With DFT (r2SCAN), we obtain for Sr2MgTcO6 (Fm-3m, #225) a spin-wave stiffness constant D of 707 meV Å² and an exchange stiffness parameter of 2.3 pJ/m.
Calculations on Li2Ac3OsO9 (P-3m1, #164) with DFT (r2SCAN) yield a spin-wave stiffness constant D of 571 meV Å² and an exchange stiffness parameter of 1.2 pJ/m.
With DFT (r2SCAN), we obtain for Rb2BaAcF8 (I-4m2) a spin-wave stiffness constant D of 325 meV Å² and an exchange stiffness parameter of 0.53 pJ/m.
Calculations on rutile CrO2 (P42/mnm) with DFT (r2SCAN) yield a spin-wave stiffness constant D of 378 meV Å² and an exchange stiffness parameter of 11 pJ/m. In the lab, it shows a spin stiffness of 112.3 meV Å² (assuming an isotropic stiffness, from the magnetisation by Bloch's law).